First-principles data

1. CoNiSi4 (C2/m): DFT-LDA V/N 12.4 Å^3/atom
2. orthorhombic diarsenic pentaselenide (#43): PBE+D3(BJ) V/N 27.7 Å^3/atom
3. PbHfNSb (P3m1): DFT (PBEsol) V/N 23.3 Å^3/atom
4. monoclinic PbCdSnTe₃ (#8): PET-OMat-S (machine-learned potential) V/N 32.8 Å^3/atom
5. monoclinic ScInYGaN₄ (#10), +0.8% uniaxial strain along [100]: DFT (PBEsol) V/N 12.1 Å^3/atom
6. α-elemental tin (#227): MACE-MPA-0 (machine-learned potential) V/N 35.8 Å^3/atom [expt.: volume 34.19 Å³/atom (diffraction)]
7. HfNbC2 (R-3m): DFT (PBEsol) V/N 11.6 Å^3/atom
8. monoclinic ZrTi₃O₈ (#12), at 6 GPa: rigid-ion Morse (force field) V/N 10.8 Å^3/atom
9. rhombohedral TaNb₃VN₅ (#160), at 6 GPa: PET-MAD-S 1.6 (machine-learned potential) V/N 10.1 Å^3/atom
10. CaLaScO4 (I4mm): r2SCAN meta-GGA V/N 14.8 Å^3/atom
11. trigonal In₃NPAs (#156): r2SCAN meta-GGA V/N 23.0 Å^3/atom
12. hexagonal Sn₂CGe (#186): DFT (PBE) V/N 22.6 Å^3/atom
13. Co3Ru (P-6m2): PET-OMat-S (machine-learned potential) V/N 11.7 Å^3/atom
14. Pt2Ni2GeSi3 (Pm): DFT (PBE) V/N 14.2 Å^3/atom
15. hexagonal stannous selenide (#194): DFT-LDA V/N 25.7 Å^3/atom [expt.: SnSe (Fm-3m): volume 27.27 Å³/atom (diffraction)]
16. PtPd4RuSi3 (Pm): SevenNet-0 (machine-learned potential) V/N 14.5 Å^3/atom
17. monoclinic AlGaO₃ (#12): DFT (PBEsol) V/N 9.9 Å^3/atom
18. monoclinic Ga₃P₂As (#8), Cm order: DFT (PBE) V/N 22.2 Å^3/atom
19. monoclinic GeSi₄C₅ (#8), +3% biaxial strain in the (100) plane: PET-OMat-S (machine-learned potential) V/N 11.6 Å^3/atom
20. 10H-zinc monosulfide (#186), +1% biaxial strain in the (0001) plane: DFT (PBEsol) V/N 19.5 Å^3/atom [expt.: unstrained ZnS (10-layer polytype, P63mc): volume 19.76 Å³/atom (diffraction)]
21. orthorhombic CaCu₃Zn₂ (#65), -2% biaxial strain in the (010) plane: PET-MAD-S 1.6 (machine-learned potential) V/N 15.3 Å^3/atom
22. CdZn2Se3 (P3m1), P3m1 order with 17% unlike pairs: r2SCAN meta-GGA V/N 24.7 Å^3/atom
23. BAl3Sb4 (Pmm2): DFT (PBEsol) V/N 25.4 Å^3/atom
24. α-plumbous oxide, +2.25% biaxial strain in the (001) plane: rev-vdW-DF2 V/N 20.6 Å^3/atom [expt.: unstrained PbO (P4/nmm): volume 19.64 Å³/atom (diffraction)]